Compound  Symmetry  System  Theory  Remark  Result  observed
orthorhombic La2TiMn3B4  C222  -  PBEsol+DMFT  -  largest long-lived d-shell local moment in the paramagnetic state 0.843 μB; largest instantaneous d-shell magnetic moment 2.107 μB; quasiparticle mass enhancement factor m*/m_b 1.640  -
Ta2WMn  Fm-3m  (110) surface, 6.6 Å film  PBEsol+SOC  doubtful  net magnetization 0.30 μB/atom  -
tetragonal Sc2RhGa8  P4/mmm  -  r²SCAN  -  lattice constant a 4.154 angstrom; unit-cell edge length c 10.74 angstrom  -
triclinic Cd3Zn3S5Se  P1  neutral Se_{i} defect, 24-atom supercell, elemental reference states  LDA  doubtful: it includes the strain energy of another functional's geometry  formation energy E_f 1.23 eV  -
tetragonal Hf3TiC2N2  P4/mmm  neutral Ti_{Hf} defect (next to 2 C and 4 N), 32-atom supercell, elemental reference states  PBEsol  -  formation energy E_f 0.38 eV  -
(0 1 0)-oriented orthorhombic Ag3InSn2 surface  Cmcm  8.5 Å thick film  r²SCAN  -  electron work function 4.45 eV  -
tetragonal TaNbNi2Si4  P4mm  -  PBEsol  -  lattice constant a 3.550 angstrom; unit-cell edge length c 8.567 angstrom; density 7.744 g/cc; mean distance to the closest neighbouring atom 2.437 angstrom; Ta–neighbour distance averaged over the 12 closest atoms 2.736 angstrom  -
monoclinic Ca2Ir2RuAu  C2/m  -  vdW-DF-cx  -  DOS within ~0.4 eV of E_F 0.863 states/eV per atom  -
FeCo2Pt  P4/mmm  -  r²SCAN  -  DOS within ~0.4 eV of E_F 0.709 states/eV per atom; spin polarization near E_F -66.76 %; largest local magnetic moment (spin contribution) 3.176 μB  -
(11-20)-oriented trigonal Sn3Ge4C surface  P3m1  8.1 Å thick film  r2SCAN+rVV10  -  electron work function 4.68 eV  -
tetragonal KLiS  P4/nmm  -  HSE06  -  lattice constant a 4.307 angstrom; unit-cell edge length c 6.968 angstrom; density 2.007 g/cc; mean distance to the closest neighbouring atom 2.743 angstrom; shortest interatomic contact 2.517 angstrom  a = 4.318, c = 6.962 Å (X-ray diffraction)
tetragonal MgIn12Sn3  P4/mmm  neutral Mg_{In} defect (site 4 of 5), cell size N_atoms = 32  r²SCAN  -  avg. 1NN radial relaxation around the defect (+ outward, − inward) -0.048 angstrom; maximum host-atom displacement 0.234 angstrom  -
V6IrAl  Pm-3  -  r²SCAN  -  DOS within ~0.4 eV of E_F 0.885 states/eV per atom  -
Pt2CuAl3  P-4m2  Pb substituting for Pt, 1 in 8  vdW-DF2  -  DOS within ~0.4 eV of E_F 0.423 states/eV per atom  -
HfCo2Ga  P63/mmc  -  r²SCAN  doubtful: the cells may be in different spin or electronic states, so their differences needn't come from the stated change  DOS within ~0.4 eV of E_F 1.121 states/eV per atom  -
tetragonal ZrNiGe2  P4/nmm  Ti_{Zr} defect, 1/8 substitution  r2SCAN+SOC  -  DOS within ~0.4 eV of E_F 0.632 states/eV per atom  -
(0 1 0)-oriented orthorhombic MgCdO2 surface  Pmmn  9.0 Å thick film  r²SCAN  -  surface energy per unit area 0.80 J m-2  -
(1 0 0)-oriented tetragonal LiBaBi surface  P4/nmm  10.0 Å thick film  HSE06  -  calculated bandgap energy 0.91 eV  -
orthorhombic TaCr5  Cmmm  -  HSE12s  -  calculated bandgap energy 0.00 eV  -
(0 1 0)-oriented orthorhombic ScSbTe surface  Pnma  6.1 Å thick film  PBEsol  -  electron work function 4.47 eV  -
(1 0 0)-oriented tetragonal BaRh2Zn2 surface  I4/mmm  6.7 Å thick film  r2SCAN+SOC  doubtful: it includes the strain energy of another functional's geometry  surface energy per unit area 1.11 J m-2  -
In7P3As3Sb  Imm2  Se substituting for P (site 2 of 3), 1 in 6  HSE06  -  calculated HOMO-LUMO energy gap ΔE_HL 0.000 eV  -
orthorhombic Sr5Ag2In  Fmmm  neutral Va_{Sr} defect (4-fold site), 32-atom supercell, elemental reference states  r²SCAN  -  formation energy E_f 0.77 eV  -
rhombohedral Rb4SSe  R-3m  -  HSE06  -  lattice constant a 5.604 angstrom; unit-cell edge length c 27.45 angstrom  -